DFT results

monoclinic GaCo2CuO4 (space group C2/m, No. 12)
functional: LDA
lattice constant a: 11.72 Å
lattice constant b: 2.773 Å
lattice constant c: 4.820 Å
density: 6.737 g/cm³
mean distance to the nearest neighbour: 1.883 Å
β of the conventional cell: 97.43 °

rhombohedral Zn17Y2 (space group R-3m, No. 166), ε_[0001] = +2.4%, uniaxial
functional: PBEsol
mean transverse strain: -0.457 %

monoclinic Ga8AgNa (space group C2/m, No. 12)
functional: rVV10
remark: doubtful
density of states within about 0.2 eV of the Fermi level: 0.268 states/eV per atom

GeSiC2 (space group Pmm2)
functional: rev-vdW-DF2
volume: 14.7 Å³ per atom

tetragonal Ga2AlP3 (space group I-4m2, No. 119)
functional: CHGNet 0.3.0 (machine-learned potential)
volume: 20.9 Å³ per atom

M'-TaYO4 (space group P2/c, No. 13), -1.2% biaxial strain parallel to (001)
functional: PET-MAD-S 1.6 (machine-learned potential)
volume: 12.1 Å³ per atom
experiment: unstrained TaYO4 (P2/c): volume 12.22 Å³/atom (diffraction)

tetragonal HfTa2C3 (space group I4/mmm, No. 139)
functional: PET-OMat-S (machine-learned potential)
remark: without LO-TO splitting
highest zone-center phonon frequency: 640 cm⁻¹

tetragonal NbTaO5 (space group I4mm, No. 107)
functional: PBEsol
mean electron effective mass: 0.38 electron masses

orthorhombic ordered PbS0.5Se0.5 (space group Pmm2, No. 25)
functional: HSE03
calculated band gap: 0.78 eV
experiment: PbS0.5Se0.5 (alloy, Fm-3m): band gap 0.33 eV (300 K)

hexagonal Nb4C3Si (space group P6_3/mmc, No. 194), ε_[0001] = -2%, uniaxial
functional: PBE
calculated band gap: 0.00 eV

rhombohedral Co6FeMnSi8 (space group R3, No. 146)
functional: PBEsol
lattice constant a: 6.233 Å
lattice constant c: 15.24 Å
density: 6.693 g/cm³
mean distance to the nearest neighbour: 2.284 Å

trigonal Sc2Ge2S5 (space group P-3m1, No. 164)
functional: LDA
elastic constant C13: 25.91 GPa
elastic constant C33: 75.82 GPa
elastic constant C44: 19.34 GPa

orthorhombic SnSi11 (space group C222, No. 21)
functional: LDA
density of states within about 0.4 eV of the Fermi level: 0.368 states/eV per atom

cubic CdAu3 (space group Pm-3m, No. 221)
functional: vdW-DF-C09
lowest optical phonon at the zone centre (negative if imaginary): 89.72 cm⁻¹

tetragonal ordered Co3Sn0.5Ge0.5C (space group P4/mmm, No. 123)
functional: PET-OMat-S (machine-learned potential)
remark: without LO-TO splitting
highest zone-center phonon frequency: 684 cm⁻¹

C (space group Fd-3m)
functional: rVV10
Poisson's ratio (Hill average): 0.071
Vickers hardness (empirical estimate): 77.11 GPa
longitudinal speed of sound in a polycrystal: 17.87 km/s
transverse speed of sound in a polycrystal: 12.14 km/s
elastic Debye temperature: 2199 K
experiment: Poisson's ratio 0.07 (diamond, CVD), Vickers hardness 10000 kgf/mm² (diamond), longitudinal speed of sound 18000 m/s (diamond), transverse speed of sound 12.8 km/s (diamond), Debye temperature 2240 K (diamond)